We ran r²SCAN on AgLaC in P4/nmm and found that its V/N is 22 Å3/atom.
When ordered PbMg<sub>0.5</sub>Zn<sub>1.5</sub>S<sub>3</sub> in Pm is calculated with PBEsol, the V/N is 23 Å3/atom.
We ran HSEsol+SOC on GaTi<sub>3</sub>C in Pm-3m ((001) plane strained biaxially by -1.5%) and found that its V/N is 13 Å3/atom.
We ran PBEsol on Ti3Se5 in C2/c and found that its V/N is 20 Å3/atom.
When Hg<sub>2</sub>SnZn<sub>3</sub>S<sub>6</sub> in P1 is calculated with PBEsol, the V/N is 23 Å3/atom.
When CuBiBaSe<sub>3</sub> in Cmcm is calculated with MACE-MPA-0 (machine-learned potential), the V/N is 28 Å3/atom.
When NiPtGa<sub>2</sub>N in P4/mmm (P = 10 GPa) is calculated with PBEsol, the V/N is 12 Å3/atom.
When unstrained MoSi2 (I4/mmm) is measured, the volume is 13.42 Å³/atom (diffraction). When β-MoSi<sub>2</sub> in P6<sub>2</sub>22 (ε_[0001] = -3%, uniaxial) is calculated with SOGGA11, the V/N is 13 Å3/atom.
When Al<sub>3</sub>Ru<sub>4</sub>Mo in Cmmm is calculated with r²SCAN, the V/N is 14 Å3/atom.
When LaZnPO in R-3m is calculated with MACE-MPA-0 (machine-learned potential), the V/N is 19 Å3/atom.
When InScYN<sub>3</sub> in Imm2 (ε_[001] = -1.5%, uniaxial) is calculated with PET-OMat-S (machine-learned potential), the V/N is 13 Å3/atom.
We ran SevenNet-0 (machine-learned potential) on Sr<sub>3</sub>As<sub>2</sub>O<sub>8</sub> in R-3m and found that its V/N is 15 Å3/atom.
Experimentally, C6H11NO5 (P1) has a volume of 8.15 Å³/atom (150 K, diffraction). We ran r2SCAN+D3(BJ) on C6H11NO5 in P1 and found that its V/N is 8 Å3/atom.
Experiment gives Cu5Sn2S7 (C2) a volume of 19.59 Å³/atom (293 K, diffraction). When Cu<sub>5</sub>Sn<sub>2</sub>S<sub>7</sub> in C2 is calculated with PBEsol, the V/N is 19 Å3/atom.
In experiments on unstrained V4O9 (Pnma), the volume is 11.76 Å³/atom (diffraction). We ran PBEsol on V<sub>4</sub>O<sub>9</sub> in Pnma (ε_[010] = +1.5%, uniaxial) and found that its V/N is 11 Å3/atom.
When CdLaCsSe<sub>3</sub> in Cmcm is calculated with PET-OMat-S (machine-learned potential), the V/N is 36 Å3/atom.
When FeCu<sub>2</sub>SiSe<sub>4</sub> in Pmn2<sub>1</sub> is calculated with PBEsol (remark: not the ground state), the V/N is 20 Å3/atom.
We ran optPBE-vdW on SnTaZrTe<sub>6</sub> in Cm and found that its V/N is 32 Å3/atom.
We ran PET-MAD-S 1.6 (machine-learned potential) on Cd<sub>6</sub>ZnBa in P4/mmm ((110) plane strained biaxially by -1%) and found that its V/N is 25 Å3/atom.
We ran PBEsol on Bi<sub>2</sub>CaSiO<sub>6</sub> in R3 and found that its V/N is 13 Å3/atom.
When U2Rh2Sn in P4/mbm (+4.5% biaxial strain in the (001) plane) is calculated with PET-OMat-S (machine-learned potential), the V/N is 21 Å3/atom.
We ran MACE-MPA-0 (machine-learned potential) on Al<sub>5</sub>FeNi<sub>4</sub> in P4/mmm and found that its V/N is 12 Å3/atom.
When Zn<sub>2</sub>Mg<sub>4</sub>Ba<sub>3</sub>Sb<sub>6</sub> in P31m (ε_[11-20] = -2.4%, uniaxial) is calculated with PBEsol, the V/N is 30 Å3/atom.
As measured, C4H10N4O2 (P-1) at ambient pressure has a volume of 8.77 Å³/atom (295 K, diffraction). When C4H10N4O2 in P-1 (at 4 GPa) is calculated with r2SCAN+D3(BJ) (remark: doubtful: the cell isn't fully relaxed), the V/N is 7 Å3/atom.
We ran r²SCAN on AlNiCoNb in P4/nmm (remark: doubtful) and found that its V/N is 13 Å3/atom.
We ran PBEsol on Pb2HgS2Te in Cm and found that its V/N is 28 Å3/atom.
We ran SevenNet-l3i5 (machine-learned potential) on Co<sub>4</sub>NiRu in C2/m and found that its V/N is 12 Å3/atom.
When CsGeO<sub>6</sub>Cl in P312 (ε_[11-20] = -0.8%, uniaxial) is calculated with PBEsol, the V/N is 15 Å3/atom.
We ran r2SCAN+rVV10 on C<sub>18</sub>H<sub>16</sub>Cl<sub>2</sub>N<sub>4</sub>O<sub>2</sub>Se<sub>2</sub> in P-1 and found that its V/N is 11 Å3/atom.
We ran PET-OMat-S (machine-learned potential) on RhCoAs<sub>2</sub> in Pmc2<sub>1</sub> and found that its V/N is 15 Å3/atom.
When TlGaFe<sub>6</sub> in P4/mmm ((001) plane strained biaxially by -1.5%) is calculated with LDA, the V/N is 12 Å3/atom.
When ZnPb4SeTe4 in Imm2 is calculated with PET-OMat-S (machine-learned potential), the V/N is 43 Å3/atom.